According to DFT (PBE), Cs3La3Si2Br4 in Cc has a volumetric mass density of 3.925 g/cm^3, an average nearest-neighbor distance of 3.150 angstrom, a unit-cell parameter a of 9.712 angstrom, a lattice parameter b of 14.08 angstrom, a unit cell dimension c of 15.24 angstrom and a lattice angle β of the conventional cell of 104.8 deg.
Measurements on Ca4Sb2O (I4/mmm) find a = 4.677, c = 16.342 Å (diffraction). According to DFT (PBE), anti-Ruddlesden-Popper Ca4Sb2O has a volumetric mass density of 3.836 g/cm^3, an average nearest-neighbor distance of 2.697 angstrom, a unit-cell parameter a of 4.711 angstrom, a unit cell dimension c of 16.38 angstrom and a mean bond length between the Sb site and its 9 nearest neighbours of 3.306 angstrom.
At the DFT (PBEsol) level, Mg3Hg3Se2Te4 in P3m1 shows a volumetric mass density of 5.893 g/cm^3, an average nearest-neighbor distance of 2.716 angstrom, a unit-cell parameter a of 4.483 angstrom, a unit cell dimension c of 21.74 angstrom and a mean bond length between the Mg site and its 4 nearest neighbours of 2.702 angstrom.
Experiment gives CuO (C2/c) a density of 6.45 g/cm³ (298 K). According to DFT (PBEsol), cupric oxide in P42/mmc has a volumetric mass density of 6.192 g/cm^3, an average nearest-neighbor distance of 1.927 angstrom, a unit-cell parameter a of 2.895 angstrom, a unit cell dimension c of 5.090 angstrom and a mean bond length between the Cu site and its 4 nearest neighbours of 1.927 angstrom.
At the DFT (PBE) level, PbSi5C4Ge2 in Pmm2 shows a volumetric mass density of 4.997 g/cm^3, an average nearest-neighbor distance of 2.085 angstrom, a unit-cell parameter a of 3.442 angstrom, a lattice parameter b of 3.454 angstrom, a unit cell dimension c of 15.12 angstrom and a mean bond length between the Pb site and its 4 nearest neighbours of 2.280 angstrom.
According to DFT (PBEsol), cadmium pyrotantalate in Fd-3m (-3% biaxial strain in the (001) plane) has a volumetric mass density of 8.569 g/cm^3, an average nearest-neighbor distance of 2.025 angstrom, a shortest O–neighbor distance in the first coordination shell of 1.935 angstrom, a longest O bond length in the first coordination shell of 2.225 angstrom and a lattice strain perpendicular to the (001) planes of 2.531 %.
According to DFT (PBEsol), Ni12Sn3Sb in Pmm2 has a volumetric mass density of 9.879 g/cm^3, an average nearest-neighbor distance of 2.530 angstrom, a unit-cell parameter a of 4.214 angstrom, a lattice parameter b of 5.262 angstrom, a unit cell dimension c of 8.961 angstrom and a mean bond length between the Ni site and its 12 nearest neighbours of 2.597 angstrom.
At the DFT (PBEsol) level, AlGaO3 in R32 shows a volumetric mass density of 5.246 g/cm^3, an average nearest-neighbor distance of 1.898 angstrom, a unit-cell parameter a of 4.896 angstrom, a unit cell dimension c of 13.24 angstrom and a mean bond length between the Al site and its 6 nearest neighbours of 1.929 angstrom.
At the r2SCAN meta-GGA level, ZrSn2GeO8 in Cmm2 shows a volumetric mass density of 6.301 g/cm^3, an average nearest-neighbor distance of 1.972 angstrom, a unit-cell parameter a of 6.639 angstrom, a lattice parameter b of 6.689 angstrom, a unit cell dimension c of 6.282 angstrom and a mean bond length between the Zr site and its 6 nearest neighbours of 2.088 angstrom.
According to DFT (PBEsol), ordered CuS0.8Te0.2 in Cm has a volumetric mass density of 5.281 g/cm^3, an average nearest-neighbor distance of 2.238 angstrom, a unit-cell parameter a of 6.347 angstrom, a lattice parameter b of 3.687 angstrom, a unit cell dimension c of 15.54 angstrom and a lattice angle β of the conventional cell of 97.35 deg.
When CuCr2Se4 (Fd-3m) is measured, the density is 5.818 g/cm³ (spinel, ceramic, X-ray density) and a = 10.356 Å (spinel). According to DFT (PBE), spinel CuCr2Se4 has a volumetric mass density of 5.697 g/cm^3, an average nearest-neighbor distance of 2.431 angstrom, a unit-cell parameter a of 10.41 angstrom and a mean bond length between the Cu site and its 4 nearest neighbours of 2.394 angstrom.
According to DFT (PBEsol), MnRh2O4 in Fd-3m (+1.2% biaxial strain in the (001) plane) has a volumetric mass density of 6.868 g/cm^3, an average nearest-neighbor distance of 2.030 angstrom, a shortest Rh–neighbor distance in the first coordination shell of 2.043 angstrom, a longest Rh bond length in the first coordination shell of 2.051 angstrom and a lattice strain perpendicular to the (001) planes of -1.539 %.
At the DFT (PBE) level, RhCo in R-3m shows a volumetric mass density of 10.50 g/cm^3, an average nearest-neighbor distance of 2.611 angstrom, a unit-cell parameter a of 2.641 angstrom, a unit cell dimension c of 12.72 angstrom and a minimum distance from Rh to any other atom of 2.611 angstrom.
Experiment gives NaNbO3 (R3c) a = 5.486, c = 13.73 Å (84 K, diffraction). Experiment gives NaNbO3 (Pbcm) a density of 4.57 g/cm³ (theoretical (X-ray) density). According to DFT (PBE), N-phase sodium niobate has a volumetric mass density of 4.420 g/cm^3, an average nearest-neighbor distance of 2.001 angstrom, a unit-cell parameter a of 5.541 angstrom, a unit cell dimension c of 13.90 angstrom and a mean bond length between the Na site and its 6 nearest neighbours of 2.495 angstrom.
According to DFT (PBEsol), SnCdGe2Sb4 in Cm has a volumetric mass density of 6.002 g/cm^3, an average nearest-neighbor distance of 2.755 angstrom, a unit-cell parameter a of 12.75 angstrom, a lattice parameter b of 6.183 angstrom, a unit cell dimension c of 7.103 angstrom and a lattice angle β of the conventional cell of 121.4 deg.
At the DFT-LDA level, GaBAsSb in R3m shows a volumetric mass density of 6.062 g/cm^3, an average nearest-neighbor distance of 2.237 angstrom, a unit-cell parameter a of 3.279 angstrom, a unit cell dimension c of 24.46 angstrom and a mean bond length between the B site and its 4 nearest neighbours of 2.083 angstrom.
At the DFT (PBEsol) level, C15 TaV2 in Fd-3m (-3% biaxial strain in the (001) plane) shows a volumetric mass density of 11.01 g/cm^3, an average nearest-neighbor distance of 2.562 angstrom, a shortest Ta–neighbor distance in the first coordination shell of 2.852 angstrom, a longest Ta bond length in the first coordination shell of 3.029 angstrom and a lattice strain perpendicular to the (001) planes of 3.634 %.
At the DFT (PBEsol) level, NbSi4C3Ge2 in P3m1 shows a volumetric mass density of 4.681 g/cm^3, an average nearest-neighbor distance of 2.084 angstrom, a unit-cell parameter a of 3.028 angstrom, a unit cell dimension c of 17.27 angstrom and a first-shell ⟨d⟩ at the Nb site of 2.103 angstrom.
As measured, Cr3Os (Pm-3n) has a = 4.677 Å (Cr3Si type). According to DFT (PBE), A15 Cr3Os has a volumetric mass density of 11.51 g/cm^3, an average nearest-neighbor distance of 2.389 angstrom, a unit-cell parameter a of 4.640 angstrom and a mean bond length between the Cr site and its 14 nearest neighbours of 2.696 angstrom.
According to rev-vdW-DF2, SnSeTe in P3m1 has a volumetric mass density of 6.452 g/cm^3, an average nearest-neighbor distance of 2.926 angstrom, a unit-cell parameter a of 4.183 angstrom, a unit cell dimension c of 5.526 angstrom and a mean bond length between the Sn site and its 6 nearest neighbours of 2.946 angstrom.
At the PBE+D3(BJ) level, SbOF in Pna21 shows a volumetric mass density of 5.129 g/cm^3, an average nearest-neighbor distance of 2.008 angstrom, a lattice parameter b of 7.603 angstrom and a minimum distance from Sb to any other atom of 2.001 angstrom.
At the DFT (PBEsol) level, NbOS in Pmn21 shows a volumetric mass density of 5.066 g/cm^3, an average nearest-neighbor distance of 2.081 angstrom, a unit-cell parameter a of 3.091 angstrom, a lattice parameter b of 5.644 angstrom, a unit cell dimension c of 5.296 angstrom and a mean bond length between the Nb site and its 6 nearest neighbours of 2.263 angstrom.
According to DFT (PBE), HfSiCSn in P3m1 has a volumetric mass density of 7.369 g/cm^3, an average nearest-neighbor distance of 2.140 angstrom, a unit-cell parameter a of 3.348 angstrom, a unit cell dimension c of 7.832 angstrom and a mean bond length between the Hf site and its 4 nearest neighbours of 2.859 angstrom.
Experimentally, K3Sb (P63/mmc) has a density of 2.35 g/cm³ (Na3As type) and a = 6.037, c = 10.716 Å (hexagonal). At the DFT-LDA level, hexagonal potassium antimonide shows a volumetric mass density of 2.529 g/cm^3, an average nearest-neighbor distance of 3.439 angstrom, a unit-cell parameter a of 5.893 angstrom, a unit cell dimension c of 10.44 angstrom and a mean bond length between the Sb site and its 5 nearest neighbours of 3.432 angstrom.
According to DFT (PBEsol), Zn2HfGeO6 in R3 has a volumetric mass density of 7.573 g/cm^3, an average nearest-neighbor distance of 1.936 angstrom and a unit-cell parameter a of 5.138 angstrom.
At the DFT (PBEsol) level, LaYFe2O6 in P-3m1 (remark: not the ground state) shows a volumetric mass density of 5.559 g/cm^3, an average nearest-neighbor distance of 1.980 angstrom, a unit-cell parameter a of 3.715 angstrom, a unit cell dimension c of 10.88 angstrom and a mean bond length between the Fe site and its 2 nearest neighbours of 1.811 angstrom.
According to DFT (PBEsol), TiCo2Ni in P4/mmm has a volumetric mass density of 8.360 g/cm^3, an average nearest-neighbor distance of 2.506 angstrom, a unit-cell parameter a of 3.550 angstrom, a unit cell dimension c of 3.537 angstrom and a mean bond length between the Ti site and its 12 nearest neighbours of 2.507 angstrom.
According to DFT (PBEsol), CdZn4S5 in R3m has a volumetric mass density of 4.376 g/cm^3, an average nearest-neighbor distance of 2.334 angstrom, a unit-cell parameter a of 3.845 angstrom, a unit cell dimension c of 47.52 angstrom and a mean bond length between the S site and its 4 nearest neighbours of 2.364 angstrom.
At the DFT (PBEsol) level, ordered In0.5Ga0.25Al0.25N in Cm shows a volumetric mass density of 6.102 g/cm^3, an average nearest-neighbor distance of 1.975 angstrom, a unit-cell parameter a of 11.01 angstrom, a lattice parameter b of 3.311 angstrom, a unit cell dimension c of 5.798 angstrom and a lattice angle β of the conventional cell of 99.94 deg.
At the DFT (PBE) level, Cu3In3Sb2 in Pmm2 shows a volumetric mass density of 7.016 g/cm^3, an average nearest-neighbor distance of 2.682 angstrom, a unit-cell parameter a of 4.470 angstrom, a lattice parameter b of 8.235 angstrom, a unit cell dimension c of 5.007 angstrom and a first-shell ⟨d⟩ at the Cu site of 2.783 angstrom.
At the DFT (PBEsol) level, ordered CdSe0.5Te0.5 in R3m shows a volumetric mass density of 5.747 g/cm^3, an average nearest-neighbor distance of 2.681 angstrom, a unit-cell parameter a of 4.451 angstrom, a unit cell dimension c of 21.80 angstrom and a mean bond length between the Cd site and its 4 nearest neighbours of 2.727 angstrom.
According to r2SCAN meta-GGA, Cd2HfSnO6 in C2/m has a volumetric mass density of 8.254 g/cm^3, an average nearest-neighbor distance of 2.083 angstrom, a unit-cell parameter a of 9.623 angstrom, a lattice parameter b of 5.729 angstrom, a unit cell dimension c of 5.493 angstrom and a lattice angle β of the conventional cell of 124.8 deg.